## orthorhombic MgCdHF3 (space group Cmcm, #63)
DFT-PBEsol results
volume per atom: 12.5 Å³ per atom

## cubic nickel monosulfide (NiS) (space group Fm-3m, #225), biaxial ε_∥ = +0.5%, (001) plane
WC results
density of states at the Fermi energy: 0.653 states/eV per atom
average Fermi velocity: 6.928 10⁵ m/s

## cubic calcium iron hydride (Ca2FeH6) (space group Fm-3m, #225)
DFT-PBE results
remark: without LO-TO splitting
highest Γ-point phonon frequency: 1714 1/cm

## tetragonal Cd2SeTe (space group P-4m2, #115)
HSEsol results
calculated smallest direct gap: 1.240 eV

## rhombohedral In5PAs2Sb2 (space group R3m, #160), biaxial ε_∥ = +1%, (0001) plane
MACE-MPA-0 (machine-learned potential) results
energy difference ΔE with respect to the unstrained lattice: 1.787 meV/atom
average in-plane normal stress (+ tensile, − compressive): 0.901 GPa

## orthorhombic TaMo2ReS8 (space group Imm2, #44)
optB88-vdW results
hole effective mass (harmonic mean over directions): 0.757 mₑ

## tetragonal Ni6GaAl (space group P4/mmm, #123), biaxial ε_∥ = -1%, (001) plane
DFT-PBEsol results
density of states within about 0.2 eV of the Fermi energy: 0.915 states/eV per atom
spin polarization near E_F: -39.52 %
max. atomic spin moment m_s: 0.246 Bohr magnetons
energy difference ΔE with respect to the unstrained lattice: 1.727 meV/atom
average in-plane normal stress (+ tensile, − compressive): -2.313 GPa

## antiperovskite Sr3SnO (space group Pm-3m)
MACE-MPA-0 (machine-learned potential) results
Hill shear modulus: 36.86 GPa
VRH-averaged elastic modulus E: 87.44 GPa
elastic constant C11: 87.50 GPa
elastic constant C12: 25.87 GPa
elastic constant C44: 41.55 GPa

## tetragonal Fe2Co3Pd3 (space group P4mm, #99)
DFT-PBE results
net spin moment: 1.46 μ_B/atom

## rhombohedral Zn3InAlO6 (space group R3m, #160)
DFT-PBEsol results
volume per atom: 11.4 Å³ per atom

## monoclinic BaSr3Si4N8 (space group Cm, #8)
HSE06@PBE results
calculated smallest direct gap: 4.126 eV

## tetragonal Ti2NbN3 (space group I4/mmm, #139), biaxial ε_∥ = +0.75%, (001) plane
DFT-r2SCAN results
lattice parameter along the a axis: 3.070 angstrom
lattice constant c: 12.84 angstrom
ρ: 6.327 g/cm³
mean distance to the closest neighbouring atom: 2.109 angstrom
min. Nb–1NN distance: 2.171 angstrom
longest center-to-vertex distance in the Nb coordination polyhedron: 2.177 angstrom

## monoclinic Sn3GeO4 (space group Cm, #8)
DFT-PBEsol results
remark: doubtful: it includes the strain energy of another functional's geometry
heat of formation: -1.23 eV/atom

## rhombohedral Ga4PAs2Sb (space group R3m, #160)
SevenNet-l3i5 (machine-learned potential) results
elastic constant C44: 26.44 GPa

## tetragonal RuNiCo3 (space group I4mm, #107)
DFT-PBE results
heat of formation: 0.20 eV/atom

## Co (space group Fm-3m)
DFT-PBE results
incompressibility: 224 GPa
experimental value: bulk modulus 182 GPa (300 K)

## orthorhombic Ga3P2As (space group Imm2, #44)
PET-OMat-S+D3(BJ) (machine-learned potential) results
heat of formation: -0.36 eV/atom

## δ′-niobium mononitride (space group P6_3/mmc, #194)
PET-MAD-S 1.6 (machine-learned potential) results
volume per atom: 10.7 Å³ per atom
experimental value: volume 10.55 Å³/atom (diffraction)

## cubic perovskite potassium calcium fluoride
WC results
effective mass of electrons: 0.57 mₑ

## Al2SeS (space group P-6m2), +1.5% biaxial strain in the (0001) plane
HSE06@PBE results
calculated smallest direct gap: 2.910 eV

## PtCu3 (space group Pm-3m)
DFT-PBE results
incompressibility: 168 GPa

## RuFeCSe, nanosheet, lattice fixed to that of RuFeCTe
DFT-PBE results
net spin moment: 0.42 μ_B/atom

## Zr2CSn MAX phase (space group P63/mmc)
DFT-PBE results
volume per atom: 18.2 Å³ per atom

## trigonal HgMgSe2 (space group P3m1, #156)
DFT-PBEsol results
calculated smallest direct gap: 0.251 eV